{"compound": "ordered Zn0.5Cd0.5Sb2", "space_group": "Pc, monoclinic", "method": "DFT-PBEsol", "average volume per atom [A^3/atom]": 32.7}
{"compound": "Al2SrS4", "space_group": "I422, tetragonal", "system": "-0.8% (110) biaxial strain", "method": "DFT-PBEsol", "strain energy [meV atom⁻¹]": 0.904, "mean biaxial stress (tension positive) [GPa]": -0.805}
{"compound": "RhMnHf2", "space_group": "P4/mmm, tetragonal", "system": "uniaxial strain ∥ [110]: +1.6%", "method": "DFT-PBEsol", "D(E) averaged from about 0.2 eV below to about 0.2 eV above EF [states/eV per atom]": 0.316, "strain energy [meV atom⁻¹]": 2.466, "axial stress under uniaxial loading (tensile positive) [GPa]": 3.094}
{"compound": "TaWGe", "space_group": "P4/nmm", "method": "PET-OMAD-S (machine-learned potential)", "remark": "without LO-TO splitting", "highest phonon wavenumber at q = 0 (without LO–TO splitting) [cm⁻¹]": 250}
{"compound": "Hf2SnS2Se4", "space_group": "P3m1", "system": "+2% uniaxial strain along [11-20]", "method": "DD-r²SCANH+SOC", "theoretical bandgap energy [eV]": 1.10}
{"compound": "RuPdAs", "space_group": "F-43m", "method": "DFT-PBEsol", "bulk modulus K [GPa]": 202}
{"compound": "SrSnH6", "space_group": "Fm-3m", "method": "DFT (r2SCAN)", "theoretical bandgap energy [eV]": 2.04}
{"compound": "AlInO3", "space_group": "P21/m, monoclinic", "method": "hybrid DFT (HSE06)", "theoretical smallest valence-to-conduction band gap at the same k-point [eV]": 4.202}
{"compound": "Al2Ni3Mo", "space_group": "P4/mmm, tetragonal", "method": "BEEF-vdW", "formation enthalpy [eV per atom]": -0.42}
{"compound": "FeCo4Mn", "space_group": "P6/mmm", "system": "-2.4% uniaxial strain along [0001]", "method": "PBEsol+SOC", "remark": "doubtful", "net spin moment [μ_B/atom]": 0.09}
{"compound": "Hg3CdMgTe5", "space_group": "R3m, rhombohedral", "method": "WC", "remark": "doubtful: it includes the strain energy of another functional's geometry", "formation enthalpy [eV per atom]": -0.29}
{"compound": "FeW2B2", "space_group": "Immm, orthorhombic", "method": "PET-OMAD-S (machine-learned potential)", "remark": "without LO-TO splitting", "highest phonon wavenumber at q = 0 (without LO–TO splitting) [cm⁻¹]": 637}
{"compound": "InSiP", "space_group": "R3m, rhombohedral", "method": "hybrid DFT (HSE06)", "theoretical bandgap energy [eV]": 1.51}
{"compound": "VGdO4", "space_group": "P4/nbm, tetragonal", "system": "uniaxial strain ∥ [110]: -3%", "method": "DFT-PBEsol", "remark": "without LO-TO splitting", "highest phonon wavenumber at q = 0 (without LO–TO splitting) [cm⁻¹]": 803, "measured": "unstrained VGdO4 (I41/a): highest zone-centre phonon 830 cm⁻¹ (Raman)"}
{"compound": "Co5Ge", "space_group": "Amm2, orthorhombic", "method": "DFT (r2SCAN)", "net spin moment [μ_B/atom]": 1.43}
{"compound": "Cu3Sc2Ca", "space_group": "P4/mmm, tetragonal", "method": "HSE12s", "theoretical bandgap energy [eV]": 0.00}
{"compound": "NiFe2Re", "space_group": "P4/mmm, tetragonal", "system": "pressurized to 2.5 GPa", "method": "WC", "remark": "doubtful: it relaxed to a cell whose proportions differ from the given one's by over 8%", "average volume per atom [A^3/atom]": 11.2}
{"compound": "Zn2GaAl3O8", "space_group": "R-3m", "method": "DFT (r2SCAN)", "remark": "without LO-TO splitting", "highest phonon wavenumber at q = 0 (without LO–TO splitting) [cm⁻¹]": 760}
{"compound": "Zn2SiO4", "space_group": "I-42m, tetragonal", "system": "pressurized to 12 GPa", "method": "DFT-PBEsol", "average volume per atom [A^3/atom]": 11.2, "measured": "Zn2SiO4 (R-3) at ambient pressure: volume 12.46 Å³/atom (diffraction)"}
{"compound": "Ti2HfS2Se4", "space_group": "P3m1, trigonal", "method": "DFT (r2SCAN)", "D(E) averaged from about 0.2 eV below to about 0.2 eV above EF [states/eV per atom]": 0.146}
{"compound": "NiCo2FeN", "space_group": "P4/mmm, tetragonal", "method": "DFT-PBEsol", "transverse wave speed cT in a polycrystalline solid [km/s]": 3.683, "elastic Debye temperature θD [K]": 569.0}
{"compound": "Zr3ON", "space_group": "R32", "method": "SevenNet-0 (machine-learned potential)", "lowest optical phonon frequency at Γ (imaginary shown as negative) [cm⁻¹]": 104.9}
{"compound": "ordered ZnIn0.5Ga0.5", "space_group": "P4/mmm, tetragonal", "method": "DFT (LDA)", "remark": "doubtful", "mean carrier speed at the Fermi energy [10⁵ m/s]": 11.34}
{"compound": "In3AlP2As2", "space_group": "Amm2", "system": "+0.5% uniaxial strain along [001]", "method": "r²SCAN+D3(BJ)", "strain energy [meV atom⁻¹]": 0.122, "axial stress under uniaxial loading (tensile positive) [GPa]": 0.312}